First-principles data

formula	symmetry	case	observed	method	remark	result
wurtzite GaP	-	uniaxial strain ∥ [1-100]: +0.5%	GaP (P63mc): band gap = 2.19 eV (nanostructure, film, 10 K, photoluminescence excitation)	PW91	-	computed band gap 1.32 eV
half-Heusler ScPtSb	F-43m	-	-	DFT-LDA	-	K<sub>0</sub> 134 GPa
Ti<sub>2</sub>SnO<sub>6</sub>	C222	-	-	DFT (PBEsol)	without LO-TO splitting	highest optical phonon frequency at Γ 959 cm^-1
CoNi<sub>2</sub>Cu	P2/m	-	-	r2SCAN meta-GGA	-	D(E) averaged from about 0.2 eV below to about 0.2 eV above E<sub>F</sub> 0.895 states/eV per atom; average Fermi velocity 3.174 10⁵ m/s; electron spin polarization in an energy window around E<sub>F</sub> -67.31 %; maximum site-projected spin moment 1.911 μ_B
TaP	I4<sub>1</sub>md	uniaxial strain ∥ [100]: -4.5%	-	DFT-LDA	-	lowest optical-branch frequency at the BZ center (negative for an imaginary mode) 143.9 cm^-1
VNb2TaO8	P2/m	-0.5% biaxial strain in the (100) plane	-	DFT (PBE)	-	volume per atom 11.7 Å3/atom
TaSi3C4	P3m1	-	-	MACE-MPA-0 (machine-learned potential)	-	lowest optical-branch frequency at the BZ center (negative for an imaginary mode) 89.09 cm^-1
SiGe<sub>5</sub>N<sub>8</sub>	Cc	(001) biaxial strain, ε = -2.4%	-	DFT (PBE)	doubtful	hole effective mass m<sub>h</sub>* harmonically averaged over directions 1.863 mₑ